DFT results

[DFT-LDA] Al4P3As (space group Amm2), -3.6% biaxial strain in the (001) plane: volume = 19.9 Å³/atom
[DFT-LDA] SnO (space group Cmc2_1), at a pressure of 6 GPa (remark: doubtful): electron effective mass = 0.19 m0
[MACE-MPA-0 (machine-learned potential)] Al3ScO6 (space group R3), +3.6% uniaxial deformation along [0001], cell otherwise fixed: energy relative to the unstrained structure = 12.21 meV per atom, axial stress under uniaxial loading (tensile positive) = 11.36 GPa
[AM05] ZrPbO3 (space group P4mm): volume = 14.4 Å³/atom; vs measured: ZrPbO3 (Pbam): volume = 14.27 Å³/atom (100 K, diffraction)
[DFT (PBE)] GaPtFe6 (space group P4/mmm): volume = 12.6 Å³/atom
[SevenNet-l3i5+D3(BJ) (machine-learned potential)] SnTiPbBaO6 (space group P4/nmm): formation energy per atom = -2.33 eV/atom
[DFT (PBE)] Ba2ZrTiO6 (space group P4/mmm), -1.6% uniaxial strain along [001]: unit-cell edge length a = 5.846 Å, lattice parameter c = 4.088 Å, mass per unit volume = 6.059 g/cm^3, mean nearest-neighbour distance = 2.196 Å, shortest Ba–neighbor distance in the first coordination shell = 2.907 Å, distance from barium to the furthest atom in its first coordination sphere = 2.923 Å
[DFT (PBE)] BaSr3HF7 (space group Amm2): theoretical lowest direct bandgap = 4.842 eV
[WC] C11b Al2Fe (remark: doubtful: so small a gap may close between the k-points): theoretical electronic band gap = 0.03 eV
[r2SCAN meta-GGA] MnTlF3 (space group Pm-3m), +2.25% axial strain in the [001] direction: theoretical electronic band gap = 2.57 eV
[r2SCAN meta-GGA] Pt2Si (space group P-62m): near-Fermi-level density of states (DOS, window half-width ≈ 0.2 eV) = 0.194 states/eV per atom
[optB88-vdW] NiFe3B4 (space group Pm), under biaxial strain of +0.8% in the (010) plane: near-Fermi-level density of states (DOS, window half-width ≈ 0.2 eV) = 0.582 states/eV per atom, spin polarization near the Fermi level = -61.02 %, maximum site-projected spin moment = 1.009 μB
[MACE-MPA-0 (machine-learned potential)] BiAgNi3 (space group P-6m2) (remark: without LO-TO splitting): ω_max(Γ) = 222 cm⁻¹
[DFT (PBE)] Cr5B3 (space group I4/mcm), -2.4% axial strain in the [001] direction: average transverse strain = 0.601 %
[PET-OMAD-S (machine-learned potential)] K2SeBr6 (space group Fm-3m): modulus of rigidity (Hill average) = 6.88 GPa, modulus of elasticity (Hill average) = 17.77 GPa, elastic constant C11 = 20.53 GPa, elastic constant C12 = 11.06 GPa, elastic constant C44 = 8.83 GPa, Poisson's ratio (Hill) = 0.292; vs measured: C11 = 23.2 GPa (Brillouin scattering / ultrasonics), C12 = 13.5 GPa (Brillouin scattering / ultrasonics), C44 = 9.3 GPa (Brillouin scattering / ultrasonics)
[PET-OMat-S (machine-learned potential)] Zr5C2N3 (space group R-3m), at a pressure of 8 GPa: volume = 12.1 Å³/atom
[DFT (PBE)] AlCuAsI, 2D form, +2.4% in-plane biaxial strain: near-Fermi-level density of states (DOS, window half-width ≈ 0.2 eV) = 0.549 states/eV per atom, energy relative to the unstrained structure = 7.087 meV per atom, average in-plane stress (tensile positive) = 1.226 N/m
[PW91] Nb2TaC3 (space group Immm), -2.25% axial strain in the [001] direction: near-Fermi-level density of states (DOS, window half-width ≈ 0.2 eV) = 0.340 states/eV per atom
[DFT (PBE)] GeSi3 (space group P2/m), +1% uniaxial strain along [100] (remark: doubtful: the gap is so narrow that the bands may be inverted): electron effective mass = 0.24 m0
[DFT (PBEsol)] Cu2NiSnS4 (space group I-4), -2.25% biaxial strain in the (001) plane: magnetic moment per atom = 0.00 μ_B/atom
[LAK] Li2La2Ti3O10 (space group I4/mmm), at 4 GPa: theoretical electronic band gap = 2.69 eV; vs measured: Li2La2Ti3O10 (I4/mmm) at ambient pressure: band gap = 3.64 eV (powder)
[DFT (PBEsol)] MoHfN2 (space group Pmmn): formation energy per atom = -1.21 eV/atom
[HSE06@PBE] SnO2 (space group P6322): theoretical lowest direct bandgap = 3.633 eV; vs measured: SnO2 (rutile, P42/mnm): band gap = 3.5 eV
[DFT (PBEsol)] InLaLi2 (space group Fm-3m): near-Fermi-level density of states (DOS, window half-width ≈ 0.2 eV) = 0.271 states/eV per atom, mean Fermi velocity ⟨v_F⟩ = 3.528 10⁵ m/s, Drude plasma energy ħω_p averaged over directions = 1.873 eV, ρ × λ (directional average) = 52.24 10⁻¹⁶ Ω m²
[r2SCAN meta-GGA] Sc2AlN3 (space group Immm), +1.5% biaxial strain in the (001) plane: unit-cell edge length a = 3.118 Å, b-axis lattice constant = 4.512 Å, lattice parameter c = 9.154 Å, mass per unit volume = 4.099 g/cm^3, mean nearest-neighbour distance = 2.143 Å, shortest N–neighbor distance in the first coordination shell = 2.107 Å
[r2SCAN meta-GGA] LiSc2Ga2 (space group P4/mbm), +2.4% biaxial strain in the (100) plane, other dimensions held: mean nearest-neighbour distance = 2.747 Å, shortest Sc–neighbor distance in the first coordination shell = 2.870 Å, distance from scandium to the furthest atom in its first coordination sphere = 3.681 Å
[PET-OMAD-S+D3(BJ) (machine-learned potential)] Al2GaAs3 (space group Imm2), at a pressure of 3 GPa: volume = 21.3 Å³/atom
[optB88-vdW] ZrW3TiC5 (space group R3m): near-Fermi-level density of states (DOS, window half-width ≈ 0.2 eV) = 0.441 states/eV per atom
[MACE-MPA-0 (machine-learned potential)] Pt3PdSe3Te (space group Pm), same cell size and shape as PdPt3S3Te (remark: without LO-TO splitting): ω_max(Γ) = 311 cm⁻¹
[DFT (PBEsol)] Al2GaSb2As (space group P3m1): wavenumber of the lowest-lying optical phonon at the Brillouin zone centre (negative if imaginary) = 43.94 cm⁻¹
[vdW-DF-cx] rhombohedral Sb2Se3: elastic constant C44 = 28.71 GPa, Poisson's ratio (Hill) = 0.220
[SevenNet-0 (machine-learned potential)] hcp Pd: volume = 15.5 Å³/atom; vs measured: Pd (Fm-3m): volume = 14.71 Å³/atom (diffraction)